Calculated properties

HSE06 hybrid DFT run on InN (space group F-43m), -1.6% biaxial strain in the (001) plane finished: volume = 15.3 Å^3/atom [observed: unstrained InN (P63mc): volume = 15.39 Å³/atom (diffraction)]
MACE-MPA-0 (machine-learned potential) run on NbW6 (space group R-3m) finished: volume = 16.3 Å^3/atom
DFT (PBEsol) run on trigonal Al2In4PSb5 (space group No. 156), biaxial ε_∥ = -3%, (0001) plane finished: volume = 29.8 Å^3/atom
PET-OMAD-S (machine-learned potential) run on tetragonal Cu2NbTaLa (space group No. 119) finished: volume = 19.0 Å^3/atom
MACE-MPA-0 (machine-learned potential) run on Pt5Pd (space group Cmmm) finished: volume = 15.6 Å^3/atom
SCAN run on tetragonal AlZr2Sb3 (space group No. 115) finished: volume = 22.4 Å^3/atom
r2SCAN+D3(BJ)-ATM run on monoclinic ordered Zn0.25Cd0.75Se0.25S0.5Te0.25 (space group No. 8) finished: volume = 26.6 Å^3/atom
BEEF-vdW run on AuSn2 (space group Pnnm) (remark: doubtful: it relaxed to a cell whose proportions differ from the given one's by over 8%) finished: volume = 27.2 Å^3/atom [observed: AuSn2 (Pbca): volume = 23.72 Å³/atom (diffraction)]
DFT (PBEsol) run on bcc Li, under uniaxial strain of -2.4% in the [001] direction finished: volume = 20.3 Å^3/atom [observed: unstrained Li (Im-3m): volume = 21.61 Å³/atom (293 K, diffraction)]
SevenNet-l3i5 (machine-learned potential) run on full-Heusler SnPd2Hf, biaxial ε_∥ = +1.6%, (001) plane finished: volume = 18.0 Å^3/atom
HSE06 hybrid DFT run on tetragonal Ru2LaGeAs (space group No. 107) finished: volume = 18.4 Å^3/atom
DFT (PBEsol) run on ScIn2AlN4 (space group Amm2) finished: volume = 13.8 Å^3/atom
rVV10 run on VMo2TaS8 (space group Pmm2) finished: volume = 18.7 Å^3/atom
TM run on monoclinic Ti2TaHfN2 (space group No. 6) finished: volume = 13.2 Å^3/atom
GFN1-xTB (tight binding) run on rhombohedral ordered Sn0.4Ge0.2Si0.4 (space group No. 166) finished: volume = 26.2 Å^3/atom
DFT (PBEsol) run on trigonal Al6P2AsSb3 (space group No. 156) finished: volume = 25.0 Å^3/atom
DFT (PBEsol) run on cubic GaIr2V (space group No. 225) finished: volume = 13.8 Å^3/atom
PET-MAD-S 1.6 (machine-learned potential) run on Zr2PtPd (space group Cmmm) finished: volume = 18.5 Å^3/atom
r2SCAN+rVV10 run on orthorhombic Co2C (space group No. 58) finished: volume = 8.8 Å^3/atom [observed: volume = 9.38 Å³/atom (diffraction)]
rev-vdW-DF2 run on InGaS2 (space group R3m), -1% biaxial strain in the (0001) plane finished: volume = 23.9 Å^3/atom
HSE06 hybrid DFT run on orthorhombic Zn4YSr (space group No. 71) finished: volume = 22.8 Å^3/atom
DFT (PBEsol) run on Al5P4As (space group I-4m2), -2.4% uniaxial strain along [100] finished: volume = 20.7 Å^3/atom
WC run on MgCd2Se2Te (space group Cm) finished: volume = 30.2 Å^3/atom
DFT (PBEsol) run on hexagonal Rh3Ta (space group No. 194) finished: volume = 14.2 Å^3/atom [observed: Rh3Ta (Pm-3m): volume = 14.38 Å³/atom (diffraction)]